Calculated properties

r2SCAN+D3(BJ) gives AlN7Sc6 (No. 166) an E_form of -2.13 eV per atom.

r2SCAN+rVV10 gives PtS6SnZr (No. 8) an E_form of -0.95 eV per atom.

MACE-MPA-0 (machine-learned potential) gives ordered LiTe0.5S1.5 (No. 14) an E_form of -0.69 eV per atom.

OFR2 predicts that HfSiO4 (I41/amd) has an E_form of -3.27 eV per atom. When it is measured, the formation enthalpy is -2050.6 kJ/mol, or -3.5422 eV/atom (hafnon (zircon structure), 298 K, drop solution calorimetry).

PET-OMat-S (machine-learned potential) predicts that Zr5Ti4Ir4 (I4/m) has an E_form of -0.65 eV per atom.

MS-B86bl predicts that Al3Mg2Ni (No. 194) (remark: doubtful: it includes the strain energy of another functional's geometry) has an E_form of -0.23 eV per atom.

hybrid DFT (HSE06) predicts that CdSe2Te2Zn3 (No. 8) has an E_form of -0.70 eV per atom.

DFT (PBEsol) gives FeCoPt6 (Fm-3m) an E_form of -0.11 eV per atom.

rev-vdW-DF2 predicts that HfInIr2 (No. 139) (remark: doubtful: it includes the strain energy of another functional's geometry) has an E_form of -0.67 eV per atom.

DFT (PBEsol) predicts that Al3BiGaP3 (No. 160) has an E_form of -0.29 eV per atom.

DFT (r2SCAN) gives CuIn2AsTe2 (I-4m2) an E_form of -0.38 eV per atom.

rev-vdW-DF2 gives CNbSe2Ta (No. 156) an E_form of -0.85 eV per atom.

hybrid DFT (HSE06) gives BiBrCa4Te2 (No. 139) an E_form of -1.65 eV per atom.

r2SCAN+D3(BJ) gives a 2D slab of Bi2I2STe (No. 6) (thickness 1 layer) an E_form of -0.50 eV per atom.

r2SCAN+rVV10 gives Mo2S16TiW4Zr (No. 38) an E_form of -1.07 eV per atom.

PET-OMAD-S (machine-learned potential) gives Ag3AuSe2 (No. 155) an E_form of -0.02 eV per atom. In the lab, Ag3AuSe2 (I4132) shows a formation enthalpy of -77 kJ/mol (at 298 K, by galvanic cell measurements).